Calculated properties

- alpha-V2O5 [Pmmn]: r2SCAN+rVV10 modulus of elasticity in shear 40 GPa, Young's modulus 102 GPa
- LiBeSb [P6₃mc, no. 186]: r2SCAN+rVV10 volumetric mass density 4.54 g/cc, E_compound − E_competing phases 14 meV per atom, atomization energy per atom 3.09 eV per atom
- ScAl₄P₅ [Cmc2₁, no. 36]: r²SCAN calculated Eg 1.9 eV
- tantala (Ta₂O₅) [C2/m, no. 12]: r²SCAN volume per atom 13 Å^3/atom; vs experiment: Ta2O5 (Pmmm): volume = 12.73 Å³/atom (diffraction)
- (100)-oriented AgPbRu₂O₇ surface [Imma, no. 74]: r²SCAN vacuum work function 5.5 eV
- BaThAlAs₃ [Pnma, no. 62]: r2SCANh E_form -1.3 eV per atom
- Zn₁₂ScHfTi₄O₇N₁₁ [Pc, no. 7]: r²SCAN compression modulus 148 GPa
- KHf₃O₂N₂ [R3̄m, no. 166]: r2SCAN+rVV10 E_form -2.3 eV per atom
- CaMgAl₂Si₂N₆ [P2₁, no. 4]: r²SCAN E_form -1.5 eV per atom
- samarium tantalate (SmTaO₄) [C2/c, no. 15]: HSE06 (remark: 4f levels left out) calculated lowest direct bandgap 5.86 eV; vs experiment: optical gap = 3.68 eV (diffuse reflectance)
- rock-salt CsF [Fm-3m]: r2SCAN+rVV10 magnetic moment 0.0 Bohr magnetons per atom
- (0001)-oriented Hf₂BN surface [P6̄m2, no. 187]: r²SCAN specific surface energy 2.6 J/m2
- (121)-oriented Lu₂O(CO₃)₂ surface [P4₂/m, no. 84]: r2SCAN+rVV10 specific surface energy 0.6 J/m2
- (010)-oriented BiP₉ surface [P2₁/m, no. 11]: r²SCAN specific surface energy 0.0 J/m2
- (0001)-oriented Ti₄Pb₂C₃ surface [P3̄m1, no. 164]: r²SCAN specific surface energy 0.1 J/m2
- GaAlO₃ [R3̄, no. 148]: HSE06 calculated lowest direct bandgap 6.17 eV, calculated E_gap with SO coupling 6.04 eV; vs experiment: GaAlO3 (alloy, R-3c): band gap = 6.45 eV (film, XPS energy-loss onset)
- HgCd₃In₈Se₁₆ [P4̄, no. 81]: r2SCAN+rVV10 modulus of elasticity in shear 16 GPa, Young's modulus 42 GPa
- (0001)-oriented Ta₉Nb₇C₁₂N₆ surface [P3̄1m, no. 162]: r²SCAN specific surface energy 1.2 J/m2
- tetragonal barium peroxide [I4/mmm, no. 139], Cs(Ba) defect: r2SCAN, against HSE06's band edges distance of the deepest charge transition level from the closer band edge 1.31 eV, dopant acceptor ionization energy EA − EV 1.31 eV
- (001)-oriented Ge₅TeS₉ surface [P4̄, no. 81]: r²SCAN specific surface energy 0.5 J/m2
- (100)-oriented Ba₃NF₃ surface [P2₁/m, no. 11]: r²SCAN specific surface energy 0.3 J/m2
- Pd3Se4 [Fd-3m], (311) surface: r²SCAN specific surface energy 0.6 J/m2
- alpha-nickel orthosilicate: HSE06 maximum on-site magnetic moment 1.73 μB, volume magnetization μ0M 0.00 T, lowest energy among non-FM spin configurations, referenced to FM -3 meV per magnetic atom; vs experiment: ordered moment = 2.08 μB (for Ni, 2 K, neutron powder diffraction)
- Ni₃Sn₂Sb [Cmcm, no. 63]: r²SCAN magnetic moment 0.0 Bohr magnetons per atom